Formula & Space group & Theory & Calculated E_gap [eV] & observed \\
\hline
hexagonal Gd₂O₂S & - & HSE06 & 4.11 & optical gap = 4.6 eV (roughly, at an unstated temperature) \\
tetragonal Ba₂HfS₄ & I4/mmm & G0W0 with spin-orbit coupling & 2.08 & - \\